At the rVV10 level, a 2D form of 14H-PbI2 (P3m1, no. 156) (number of layers: 2) shows a calculated smallest direct gap of 2.280 eV. Measurements on PbI2 (R-3m) find a band gap of 2.8 eV (film, 2 layers, scanning tunnelling spectroscopy). At the HSE06 level, Ra2Sn (Fm-3m) shows a calculated smallest direct gap of 0.523 eV. According to evGW0@r2SCAN, α-Li2O has a calculated smallest direct gap of 8.441 eV. According to LDA, monoclinic In3BiS6 (P21/m, no. 11) has a calculated smallest direct gap of 1.432 eV. According to HSE06, the (001) surface of La3PAs2 (Immm) (12.9 Å film) (remark: doubtful: the gap is so narrow that the bands may be crossed or inverted) has a calculated smallest direct gap of 0.550 eV. At the HSE06 level, a (110)-oriented surface of cubic CaSrSi (F-43m, no. 216) (t_film = 12.9 Å) shows a calculated smallest direct gap of 0.833 eV. At the HSE06 level, a (110) film of FeP4 (about 9 Å thick) shows a calculated smallest direct gap of 1.828 eV. At the PBEsol level, orthorhombic In2ScN3 (Immm, no. 71) shows a calculated smallest direct gap of 1.335 eV. At the GW (G0W0@PBEsol) level, a (010)-oriented surface of monoclinic GaIn2P2Sb (Cm, no. 8) (t_film = 6.3 Å) shows a calculated smallest direct gap of 1.671 eV. At the HISS level, a (110)-oriented surface of cubic SrGeF6 (Fm-3m, no. 225) (t_film = 5.9 Å) shows a calculated smallest direct gap of 8.650 eV. At the HISS level, a 2D form of rhombohedral YBr3 (R-3, no. 148) (number of layers: 2) shows a calculated smallest direct gap of 5.871 eV and a hole mass (harmonic mean over directions) of 3.761 m_e. At the r2SCAN+D3(BJ) level, a 2D form of orthorhombic WSSe (Pnnm, no. 58) (number of layers: 2) shows a calculated smallest direct gap of 1.771 eV. Experimentally, WSSe (alloy, P63/mmc) has an optical gap of 1.77 eV (1 layer, micro-photoluminescence peak). According to r2SCAN, a (001)-oriented surface of tetragonal CaSr4O5 (I4/m, no. 87) (t_film = 10.1 Å) has a calculated smallest direct gap of 2.974 eV. At the HSE06 level, a (11-20)-oriented surface of rhombohedral Ga4InAs2Sb3 (R3m, no. 160) (t_film = 4.3 Å) shows a calculated smallest direct gap of 2.013 eV. At the HSE06 level, a (11-20)-oriented surface of rhombohedral CaRbCl3 (R3c, no. 161) (t_film = 11.3 Å) shows a calculated smallest direct gap of 6.097 eV. According to HSE06, a (010)-oriented surface of monoclinic Sn5PbSe6 (C2/m, no. 12) (t_film = 19.0 Å) has a calculated smallest direct gap of 0.162 eV. At the N12-SX level, a (010)-oriented surface of orthorhombic Bi2S2Se (Immm, no. 71) (t_film = 8.3 Å) shows a calculated smallest direct gap of 1.414 eV. According to HISS, Li2PtH6 (Fm-3m) has a calculated smallest direct gap of 6.186 eV. According to HSE06, Mg2GeSiN4 (Pmn21) has a calculated smallest direct gap of 3.998 eV. At the MS1 level, a 2D form of rhombohedral HfSHBr (R3m, no. 160) (1 layer thick) shows a calculated smallest direct gap of 2.782 eV. According to mTASK, a (11-20)-oriented surface of rhombohedral LuFrS2 (R-3m, no. 166) (t_film = 4.0 Å) (remark: doubtful) has a calculated smallest direct gap of 5.069 eV. At the WC level, a (100)-oriented surface of orthorhombic Cd3Mg2Te5 (Imm2, no. 44) (t_film = 6.9 Å) shows a calculated smallest direct gap of 2.022 eV. When Cd0.6Mg0.4Te (alloy, F-43m) is measured, the band gap is 2.35 eV (film, 5 K). At the r2SCAN level, Al3B2As5 (R3m) shows a calculated smallest direct gap of 0.752 eV. At the LDA level, a (110)-oriented surface of orthorhombic NiRh2Cs2S4 (Fmmm, no. 69) (t_film = 10.1 Å) (remark: doubtful: the gap is so narrow that the bands may be crossed or inverted) shows a calculated smallest direct gap of 0.075 eV.